Formula & Space group & Case & Functional & Result & lab value \\
\hline
ZrMoGe$_2$Si$_2$ & Amm2, no. 38 & - & DFT-r2SCAN & density 6.846 g/cm³; mean distance to the nearest neighbour 2.735 Å; lattice constant a 4.726 Å; lattice constant b 4.755 Å; lattice constant c 8.388 Å; mean distance from Mo to its 10 nearest neighbours 2.760 Å & - \\
LiSbS2 & P4/mmm & - & vdW-DF-C09 & volume 20.1 Å³ per atom & - \\
AlGaN$_2$ & P3m1, no. 156 & superlattice with a 3 + 3 repeat & DFT-PBEsol & mean electronic relative permittivity 5.140; long-wavelength refractive index (mean over directions) 2.267; birefringence (extraordinary less ordinary index) 0.036 & Al0.5Ga0.5N (alloy, P63mc): electronic permittivity = 4.4 (film, in the basal plane, infrared ellipsometry) \\
HfTiO$_4$ & I$\bar{4}$m2, no. 119 & superlattice with a 1 + 1 repeat & DFT-PBEsol & density 6.367 g/cm³; mean distance to the nearest neighbour 1.977 Å; lattice constant a 3.880 Å; lattice constant c 10.06 Å; mean distance from Ti to its 6 nearest neighbours 1.972 Å; mean distance from Hf to its 6 nearest neighbours 2.059 Å & HfTiO4 (Pbcn): density = 7.21 g/cm³ \\
Mo$_2$W$_2$SeTe$_7$ & Pm, no. 6 & superlattice with a 1 + 1 repeat & rev-vdW-DF2 & formation energy -0.20 eV per atom & - \\
face-centered cubic Co & - & - & DFT-r2SCAN & net magnetic moment 1.86 μB per atom & saturation moment per atom = 1.7 μB (close-packed cubic) \\
AlGaAsSb & Pm, no. 6 & superlattice with a 1 + 1 repeat & DFT-PBE & volume 26.9 Å³ per atom & - \\
MoVS$_2$TeSe & P3m1, no. 156 & superlattice with a 2 + 2 repeat & PBE+D3(BJ) & volume 19.0 Å³ per atom & - \\